DFT results

GGA-PBE gives In4Ga2P3As3 (Cm) (-2.25% uniaxial strain along [001]) a theoretical bandgap energy of 0.30 eV.
Experiment gives In0.5Al0.5P (alloy, F-43m) a smallest direct gap of 2.61 eV (film, 6e+17 carriers per cm³, p-type cladding layer in laser structure, photoreflectance). GGA-PBE predicts that CuPt-ordered In<sub>0.5</sub>Al<sub>0.5</sub>P has a theoretical bandgap energy of 1.41 eV.
HSE06@PBE predicts that SrAl<sub>2</sub>HfO<sub>6</sub> (P4/mmm, no. 123) has a theoretical bandgap energy of 3.94 eV.
optB88-vdW gives Sn2CGe (Pm) a theoretical bandgap energy of 0.00 eV.
GGA-PBE gives LiTiV<sub>2</sub>O<sub>6</sub> (Cm, no. 8) (remark: doubtful: so small a gap may close between the k-points) a theoretical bandgap energy of 0.03 eV.
r2SCAN meta-GGA predicts that stannite-type Cu<sub>2</sub>CdSiTe<sub>4</sub> has a theoretical bandgap energy of 0.74 eV.
GGA-PBE predicts that NbReS<sub>2</sub>Se<sub>2</sub> (P3m1, no. 156) has a theoretical bandgap energy of 0.00 eV.
rev-vdW-DF2 predicts that Mo4SSe7 (P3m1) has a theoretical bandgap energy of 0.66 eV.
Experiment gives In0.4Ga0.6N (alloy, P63mc) a band gap of 2.05 eV (film, optical transmission). GGA-PBEsol predicts that ordered In<sub>0.4</sub>Ga<sub>0.6</sub>N (C2, no. 5) (-3% uniaxial strain along [010]) has a theoretical bandgap energy of 0.58 eV.
HSEsol predicts that HfZr3Mo2N6 (P-3m1) has a theoretical bandgap energy of 0.00 eV.
HSEsol predicts that In<sub>6</sub>PSb<sub>5</sub> (P-4m2, no. 115) has a theoretical bandgap energy of 0.00 eV.
As measured, unstrained V3Pb (A15, Pm-3n) has a band gap of 0 eV (a metal, no gap). GGA-PBEsol gives V<sub>3</sub>Pb (P6<sub>3</sub>/mmc, no. 194) (+1% biaxial strain in the (0001) plane) a theoretical bandgap energy of 0.00 eV.
HSE06@PBE predicts that MgCdSn<sub>2</sub>O<sub>6</sub> (R3, no. 146) (+1% biaxial strain in the (0001) plane) has a theoretical bandgap energy of 3.21 eV.
As measured, unstrained ZnS (4H, P63mc) has a band gap of 3.85 eV. HSE06@PBE predicts that 4H-ZnS (P63mc) (+1.6% biaxial strain in the (0001) plane, other dimensions held) has a theoretical bandgap energy of 3.27 eV.
WC gives a sheet of SnSe (remark: doubtful) a theoretical bandgap energy of 0.93 eV.
GGA-PBE predicts that Fe2CoMn (R3m) (-1.5% biaxial strain in the (0001) plane, other dimensions held) (remark: doubtful) has a theoretical bandgap energy of 0.00 eV.
AM05 predicts that CaCd<sub>2</sub>ZnO<sub>4</sub> (Pm, no. 6) (+3.6% shear strain between [010] and [001]) has a theoretical bandgap energy of 0.64 eV.
PBEsol+D3(BJ) predicts that CdPbS<sub>2</sub> (P4/mmm, no. 123) (at 2 GPa) has a theoretical bandgap energy of 0.00 eV.
DFT-LDA gives ordered Ge<sub>1.5</sub>Si<sub>1.5</sub>N<sub>4</sub> (C2, no. 5) a theoretical bandgap energy of 2.97 eV.
r2SCAN meta-GGA predicts that Ga<sub>2</sub>AlSb<sub>3</sub> (P3m1, no. 156) has a theoretical bandgap energy of 0.61 eV.
RPBE gives In<sub>2</sub>Ga<sub>5</sub>AlN<sub>8</sub> (P3m1, no. 156) (-0.8% biaxial strain in the (0001) plane) a theoretical bandgap energy of 0.65 eV.
r2SCAN meta-GGA gives ZrMo<sub>3</sub>Te<sub>8</sub> (Pm, no. 6) (at 2 GPa) a theoretical bandgap energy of 0.00 eV.
Experiment gives Ba2N (R-3m) a band gap of 0 eV (metallic, no gap). DFT-LDA predicts that Ba<sub>2</sub>N (dibarium nitride) (R-3m, no. 166) has a theoretical bandgap energy of 0.00 eV.
As measured, CaF2 (fluorite, Fm-3m) has a band gap of 12.11 eV (298 K). GLLB-SC gives CaF2 (Pnma) a theoretical bandgap energy of 13.45 eV.